Simulation summary

At the GW (G₀W₀@r2SCAN) level, Zn2Cd2Se3Te (Pm) shows a theoretical energy band gap of 1.30 eV.
At the PET-OMAD-S (machine-learned potential) level, hcp Ru (P63/mmc) shows a V/N of 13.3 Å^3/atom. In the lab, Ru (P63/mmc) shows a volume of 13.57 Å³/atom (diffraction).
According to r2SCAN, NaTlS (P4/nmm) (at the lattice parameters of AgTlS) has a theoretical energy band gap of 1.59 eV.
At the HSE06 level, La2MnCoSi6 (Amm2) shows a V/N of 16.8 Å^3/atom.
According to HSE06, Sr3Ag2Zn2P4 (P-3m1) has a B0 of 62 GPa.
According to PET-OMat-S (machine-learned potential), In2AlGaB2N6 (P1) (remark: without LO-TO splitting) has a top zone-centre optical mode of 1266 1/cm.
At the PBEsol level, GaAlB2P4 (Pm) (-1.6% biaxial strain in the (100) plane) (remark: doubtful: the gap is so narrow that the bands may be crossed or inverted) shows a theoretical Eg (direct) of 0.245 eV.
According to MACE-MPA-0 (machine-learned potential), Cu5Sn2 (P4/mmm) has a B0 of 96 GPa.
At the r2SCAN level, BaAuO2 (C2/m) (remark: without LO-TO splitting) shows a top zone-centre optical mode of 593 1/cm.
At the LDA level, TaB4 (P63/mmc) shows a V/N of 8.5 Å^3/atom.
According to r2SCAN, NiW3B4 (Cm) has an average bond length from W to its 7 closest atoms of 2.332 Å and an average bond length from Ni to its 7 closest atoms of 2.363 Å.
According to GFN1-xTB (tight binding), Pt (Fm-3m) (-0.5% isotropic strain within the (110) plane) has an energy relative to the unstrained structure of -0.563 meV atom⁻¹ and a half-trace of the in-plane stress tensor (compression negative) of 0.792 GPa.
According to PET-MAD-S 1.6 (machine-learned potential), CsIrS2 (R-3m) has a V/N of 22.5 Å^3/atom.
According to HSE06, Rb2CsNbO4 (I-42m) (remark: without LO-TO splitting) has a top zone-centre optical mode of 827 1/cm.
At the PBEsol level, Al3Ga2Sb2As3 (Cm) (remark: doubtful) shows a low-frequency dielectric constant of 14.2.
According to HSE06, CdGaAsS (R3m) (-2% isotropic strain within the (0001) plane) has a theoretical energy band gap of 1.47 eV.